First-principles data

1. technetium platinum oxide TcPt3O6 (space group No. 65): SOGGA density of states within about 0.2 eV of the Fermi level 0.466 states/eV per atom
2. Li-Ir-Au-In compound Li4IrAuIn2 (space group No. 187), lattice fixed to that of Mg4IrAuIn2: vdW-DF-cx (remark: doubtful) density of states within about 0.2 eV of the Fermi level 0.512 states/eV per atom
3. Co-Al-Ni compound Co3AlNi4 (space group No. 10): HSE06 density of states within about 0.2 eV of the Fermi level 0.271 states/eV per atom, spin polarisation near the Fermi level -15.83 %, largest spin moment on one atom 2.033 μB
4. PtTe (space group R-3m), +0.75% shear strain between [11-20] and [1-100]: r²SCAN+D3(BJ) density of states within about 0.2 eV of the Fermi level 0.439 states/eV per atom, mean Fermi velocity 8.420 10⁵ m/s, energy relative to the unstrained cell 0.165 meV/atom, shear stress 0.300 GPa
5. PbCrF6 (space group R-3m): optB88-vdW+U density of states within about 0.2 eV of the Fermi level 0.550 states/eV per atom, spin polarisation near the Fermi level 100 %, largest spin moment on one atom 2.173 μB
6. Y-Pt-Cd compound Y3PtCd2 (space group No. 164): r²SCAN density of states within about 0.2 eV of the Fermi level 0.554 states/eV per atom
7. lanthanum copper germanide LaCuGe (space group No. 187), lattice fixed to that of UCuGe: PBEsol+SOC density of states within about 0.2 eV of the Fermi level 0.616 states/eV per atom
8. gadolinium carbide Gd2C (space group No. 166), uniaxial strain ∥ [0001]: -3%, transverse dimensions constant: HSE06 density of states within about 0.2 eV of the Fermi level 0.311 states/eV per atom, spin polarisation near the Fermi level 3.47 %, largest spin moment on one atom 7.184 μB, energy relative to the unstrained cell 4.436 meV/atom, uniaxial stress, positive in tension -2.299 GPa
9. strontium cobalt tungsten oxide Sr2CoWO6 (space group No. 225): MS2 (remark: doubtful: the run may have ended in a false, metastable or unconverged electronic or spin state) density of states within about 0.2 eV of the Fermi level 0.204 states/eV per atom, spin polarisation near the Fermi level 100 %, largest spin moment on one atom 1.029 μB; vs experimental value: Sr2CoWO6 (P21/c): ordered moment = 2.35 μB (powder, for Co, 4 K, neutron diffraction)
10. Ru-Ni-Al compound Ru3Ni2Al5 (space group No. 10), (001) in-plane biaxial strain of +1.5%, no out-of-plane cell relaxation: LAK density of states within about 0.2 eV of the Fermi level 0.221 states/eV per atom
11. calcium silver antimonide CaAgSb (space group No. 187): PBEsol density of states within about 0.2 eV of the Fermi level 0.205 states/eV per atom, shear modulus (Hill average) 27.40 GPa, Young's modulus (Hill average) 69.52 GPa, elastic constant C11 124.3 GPa, elastic constant C12 59.61 GPa, elastic constant C13 25.13 GPa
12. Fe-Pt compound Fe7Pt (space group No. 47): r²SCAN density of states within about 0.2 eV of the Fermi level 0.451 states/eV per atom, spin polarisation near the Fermi level -42.03 %, largest spin moment on one atom 3.069 μB, orbital moment of the most magnetic element 0.057 μB
13. Zr-Ti-Cu compound Zr2TiCu3 (space group No. 123): r²SCAN+rVV10 density of states within about 0.2 eV of the Fermi level 0.632 states/eV per atom, spin polarisation near the Fermi level 6.07 %, largest spin moment on one atom 0.646 μB
14. Au-Al compound Au6Al (space group No. 148), at a pressure of 20 GPa: mBEEF density of states within about 0.2 eV of the Fermi level 0.278 states/eV per atom
15. A15 Zr3Au (space group Pm-3n), -1% biaxial strain in the (110) plane: PBEsol density of states within about 0.2 eV of the Fermi level 1.065 states/eV per atom, energy relative to the unstrained cell 2.564 meV/atom, mean in-plane stress, positive in tension -2.116 GPa
16. titanium chromium sulfide TiCr2S6 (space group No. 12), uniaxially strained by +0.75% along [010]: TASK density of states within about 0.2 eV of the Fermi level 0.389 states/eV per atom, spin polarisation near the Fermi level 55.97 %, largest spin moment on one atom 3.026 μB
17. Y2SiGe (space group Amm2): HSE12 density of states within about 0.2 eV of the Fermi level 0.342 states/eV per atom, mean Fermi velocity 6.754 10⁵ m/s
18. Au-Cu-Sn compound Au2CuSn (space group No. 123): HSE06 density of states within about 0.2 eV of the Fermi level 0.261 states/eV per atom, mean Fermi velocity 12.22 10⁵ m/s
19. lithium calcium ruthenium oxide LiCa2RuO6 (space group No. 87), uniaxially strained by -0.8% along [110]: r²SCAN density of states within about 0.2 eV of the Fermi level 0.314 states/eV per atom, spin polarisation near the Fermi level 98.57 %, largest spin moment on one atom 0.624 μB, energy relative to the unstrained cell 0.256 meV/atom, uniaxial stress, positive in tension -0.991 GPa
20. Ni-Ru-Al compound NiRu6Al (space group No. 123), lattice fixed to that of NiCu6Al: mBEEF density of states within about 0.2 eV of the Fermi level 1.049 states/eV per atom
21. Ta-Rh-Fe-Al compound Ta3RhFe2Al3 (space group No. 189), lattice fixed to that of Hf3RhFe2Al3: r²SCAN density of states within about 0.2 eV of the Fermi level 0.571 states/eV per atom, spin polarisation near the Fermi level -2.05 %, shear modulus (Hill average) 62.05 GPa, Young's modulus (Hill average) 157.8 GPa, elastic constant C11 189.2 GPa, elastic constant C12 60.21 GPa
22. magnesium platinum gallium germanide Mg4Pt2GaGe (space group No. 187): LAK density of states within about 0.2 eV of the Fermi level 0.143 states/eV per atom
23. Mn-Pd-In compound MnPd2In (space group No. 225): PBEsol density of states within about 0.2 eV of the Fermi level 0.474 states/eV per atom, mean Fermi velocity 7.042 10⁵ m/s, spin polarisation near the Fermi level -22.24 %, largest spin moment on one atom 3.867 μB, magnetocrystalline anisotropy (positive for an easy axis) 0.000 meV/atom, magnetocrystalline anisotropy per volume (positive for an easy axis) 0.000 MJ/m³; vs experimental value: ordered moment = 4.3 μB (cubic, for Mn, 4.2 K)
24. cobalt zinc germanide Co6ZnGe (space group No. 123), NSP calculation: LDA density of states within about 0.2 eV of the Fermi level 2.242 states/eV per atom